1. KV2O4(IO3)3 (space group Ima2, orthorhombic): B3LYP calculated least direct gap 3.35 eV
2. Rb2CO3 (rubidium carbonate) (space group P2_1/c, monoclinic): AM05 calculated least direct gap 3.41 eV
3. marcasite iron ditelluride (space group Pnnm, orthorhombic): PBE0 calculated least direct gap 2.36 eV
4. CaAlSiN3 (CASN) (space group Cc, monoclinic), based on the r2SCAN crystal structure: QSGW with the vertex calculated least direct gap 6.23 eV [observed: CaAlSiN3 (orthorhombic, Cmc21): band gap 4.91 eV]
5. columbite manganese niobate: B3LYP calculated least direct gap 4.07 eV
6. A7 antimony: BLYP (remark: it relaxed far from the starting structure) calculated least direct gap 1.36 eV
7. cubic perovskite KMnF3 (space group Pm-3m): HSEsol calculated least direct gap 5.03 eV
8. KInSe2 (space group C2/c, monoclinic), at the r2SCAN+rVV10 geometry: an optimally tuned hybrid with spin-orbit coupling calculated least direct gap 3.18 eV [observed: KInSe2 (C2/c): optical gap 2.71 eV (at an unstated temperature, from a Tauc plot of absorption, on a film)]
9. K3SmAs2S8 (space group C2/c), on the r2SCAN+rVV10 structure: r²SCANh (remark: 4f levels left out) calculated least direct gap 2.82 eV [observed: band gap 2.2 eV (UV/vis/NIR spectroscopy)]
10. B3 aluminum antimonide, at the r2SCAN+rVV10 geometry: HSE06 calculated least direct gap 2.32 eV [observed: smallest direct gap 2.3 eV (zincblende, 295 K, critical point E0, electroreflectance)]
11. Ag7AsS6 (space group P213), on the r2SCAN structure: DD-r²SCANH with spin-orbit coupling calculated least direct gap 1.54 eV
12. cubic barium zirconate (space group Pm-3m, cubic): HSE06 calculated least direct gap 4.97 eV [observed: smallest direct gap 4.89 eV (cubic perovskite, UV-visible transmittance)]
13. delafossite CuGaO2 (space group R-3m): SCAN calculated least direct gap 2.17 eV [observed: CuGaO2 (Pna21): band gap 1.47 eV (powder, diffuse reflectance absorption edge)]
14. monoclinic TlGaSe2 (space group C2/c): PBE0 calculated least direct gap 2.81 eV
15. monoclinic nickel diphosphide, based on the r2SCAN crystal structure: HSE06 calculated least direct gap 1.50 eV [observed: band gap 0.73 eV (optical absorption edge at room temperature)]
16. CoP2 (cobalt diphosphide) (space group P2_1/c, monoclinic): r²SCANh calculated least direct gap 0.89 eV [observed: band gap 0.34 eV (powder, temperature dependence of resistivity)]
17. hexagonal yttrium orthoaluminate, based on the r2SCAN crystal structure: DD-r²SCANH with spin-orbit coupling calculated least direct gap 7.14 eV
18. CsLiSO4 (cesium lithium sulfate) (space group Pnma, orthorhombic): r²SCAN0 calculated least direct gap 8.34 eV
19. Sr2Si5N8 (space group Pmn2_1, orthorhombic): revTPSS calculated least direct gap 3.28 eV [observed: band gap 4.68 eV (orthorhombic, powder, diffuse reflection spectroscopy)]
20. CsDyZnTe3 (space group Cmcm, orthorhombic): BLYP (remark: 4f levels left out) calculated least direct gap 1.44 eV [observed: band gap 2.12 eV (orthorhombic, approximate)]
21. zircon-type thulium phosphate: HSE06 (remark: 4f levels left out) calculated least direct gap 8.12 eV
22. Li2In2SiS6 (space group Cc): r²SCANh calculated least direct gap 3.31 eV [observed: band gap 3.61 eV]
23. ilmenite nickel titanate: r²SCANh calculated least direct gap 3.83 eV
24. columbite magnesium niobate: LDA calculated least direct gap 3.68 eV [observed: optical gap 4.2 eV (single crystal, 15 K, optical absorption edge)]